Computed values

When a sheet of MnPtSeS$_{3}$ is calculated with DFT-PBE, the magnetic moment is 0.50 μB/atom.
When CoPd (space group P-3m1) is calculated with PBE+rVV10L, the magnetic moment is 1.04 μB/atom. Experimentally, CoPd (alloy, Fm-3m) has a saturation moment per atom of 1.165 μB (magnetic induction).
We ran DFT-PBE on the CrTaO$_{4}$ (110) surface (space group I4$_{1}$md) (9.3 Å thin film) and found that its magnetic moment is 0.50 μB/atom.
We ran DFT (LDA) on the Cu3Au-type VPt$_{3}$ (111) surface (4.5 Å thin film) and found that its magnetic moment is 0.00 μB/atom.
We ran optB86b-vdW on NiCu (space group P-6m2) and found that its magnetic moment is 0.00 μB/atom.
We ran DFT-PBEsol on the InCo (110) surface (space group Pm-3m) (17.4 Å thin film) and found that its magnetic moment is 0.05 μB/atom.
We ran DFT (LDA) on rutile VO2 (space group P42/mnm) and found that its magnetic moment is 0.31 μB/atom.
When L12 FePd$_{3}$ (space group Pm-3m) is calculated with DFT-PBEsol, the magnetic moment is 1.08 μB/atom. In experiments on it, the saturation moment per atom is 1 μB (Cu3Au type, approximate value).
We ran DFT-PBEsol on CoZnTe$_{2}$ (space group R3m) and found that its magnetic moment is 0.39 μB/atom.
We ran DFT (LDA) on the TaTiO$_{4}$ (010) surface (space group Cmmm) (13.6 Å thin film) and found that its magnetic moment is 0.09 μB/atom.
We ran DFT-PBEsol on the rutile CoF$_{2}$ (100) surface (6.9 Å thin film) and found that its magnetic moment is 1.00 μB/atom.
We ran DFT-PBEsol on the (110) surface of Heusler ZrCo2Sn (space group Fm-3m) (6.6 Å film) and found that its magnetic moment is 0.06 μB/atom.
We ran DFT-PBE on a sheet of CrOCl (space group Pmmn) (thickness 1 layer) and found that its magnetic moment is 1.00 μB/atom.
When Na$_{2}$ReI$_{6}$ (space group R-3) is calculated with DFT-PBE, the magnetic moment is 0.33 μB/atom.
When the CoCuAl (110) surface (space group F-43m) (3.9 Å thin film) is calculated with DFT-PBEsol, the magnetic moment is 0.24 μB/atom.
We ran revPBE on the Co$_{3}$Cu (100) surface (space group I4/mmm) (7.0 Å thin film) and found that its magnetic moment is 1.29 μB/atom.
When the (111) surface of MoCo3 (space group Pm-3m) (4.1 Å film) is calculated with DFT-PBEsol, the magnetic moment is 0.52 μB/atom.
When Fe$_{3}$NiB$_{2}$ (space group Fmm2) is calculated with SCAN, the magnetic moment is 1.19 μB/atom.
We ran DFT-PBE on a (110) film of MgO (about 10 Å thick, with Ni for the outermost Mg) and found that its magnetic moment is 0.29 μB/atom.
When Pr2Co2I (space group P63/mmc) is calculated with DFT-PBE, the magnetic moment is 0.89 μB/atom.
When CoNiAg2Cu4 (space group Pm) is calculated with DFT-PBEsol, the magnetic moment is 0.25 μB/atom.
We ran LDA (VWN) on MgCdCr$_{4}$Se$_{8}$ (space group F-43m) and found that its magnetic moment is 0.86 μB/atom.
When CsCl-type FeAl is calculated with DFT (LDA), the magnetic moment is 0.37 μB/atom.
We ran DFT-PBE on the Fe$_{3}$PtNi$_{2}$ (100) surface (space group Cmmm) (3.7 Å thin film) and found that its magnetic moment is 1.78 μB/atom.